At the PBE+D3 level, a sheet of SnGeS4 [P2/m] (3 layers) shows an ionization energy of 6.4 eV.

According to r²SCAN+rVV10, a sheet of MoSSe [P3m1] (5 layers) (remark: doubtful) has an ionization energy of 3.9 eV.

At the PBE+D3(BJ) level, a sheet of MgSn5O6 [Pm] (1 layer) shows a cleavage energy of 0.5 J m⁻².

According to HSE06@PBE, a sheet of Hf2ZrS6 [C2/m] (1 layer) has a calculated minimum direct energy gap of 2.276 eV.

According to DFT (PBE), the (001) surface plane of rock-salt NbC (6.7 Å thick) has an average nearest-neighbor distance of 2.167 Å, a slab thickness d between the centres of the outermost atoms of 4.613 Å and a minimum distance between any two atoms of 2.088 Å.

According to DFT (PBEsol), beta-Ga2O3 has a volume of 11 Å³/atom. Experimentally, it has a volume of 10.44 Å³/atom (273 K, diffraction).

At the DFT (LDA) level, the (001) surface plane of La2SO6 [C2/c, monoclinic] (4.0 Å thick) shows an electron affinity of 1.4 eV.

At the DFT (r2SCAN) level, the (11-20) surface plane of WC-type NbN [P-6m2, hexagonal] (7.3 Å thick) shows a surface energy σ of 3.2 J m⁻².

At the DFT (PBE) level, the (010) surface plane of hafnium zirconium titanium nitride HfZrTiN3 [Imm2, orthorhombic] (6.7 Å thick) shows a density of states N(E) averaged over approximately EF ± 0.2 eV of 0.343 states/eV per atom.

At the DFT (PBEsol) level, a sheet of Ge4H (with Br for the outermost H) shows an ionization energy of 5.4 eV.

At the PET-OMat-S (machine-learned potential) level, a two-dimensional (2D) nanosheet of HfSnSeS3 (remark: doubtful: the cell and its end members may not have kept one structure) shows a mixing enthalpy ΔH_mix with respect to Sn2SeS3 and Hf2SeS3 in the same 2D structure of 58.19 meV/atom.

According to DFT (PBEsol), the gallium aluminum selenide GaAlSe3 [R3c, rhombohedral] has a volume of 21 Å³/atom.

According to DFT (r2SCAN), the (001) surface plane of intermetallic Nb2W5 [C2/m, monoclinic] (15.7 Å thick) has a density of states N(E) averaged over approximately EF ± 0.2 eV of 0.615 states/eV per atom.

At the PBEsol0 level, a two-dimensional (2D) nanosheet of GeBi2Te4 [R3m, rhombohedral] (1-layer) (remark: doubtful) shows an electron affinity of 4.9 eV.

At the PBE+D3(BJ) level, TaAsBr [R3m, rhombohedral] shows a density of states N(E) averaged over approximately EF ± 0.2 eV of 0.961 states/eV per atom and an average Fermi velocity of 2.091 10⁵ m/s.

At the PET-OMat-S (machine-learned potential) level, the (11-20) surface of WTiC2 [R-3m] (7.6 Å film) shows a surface energy σ of 2.6 J m⁻².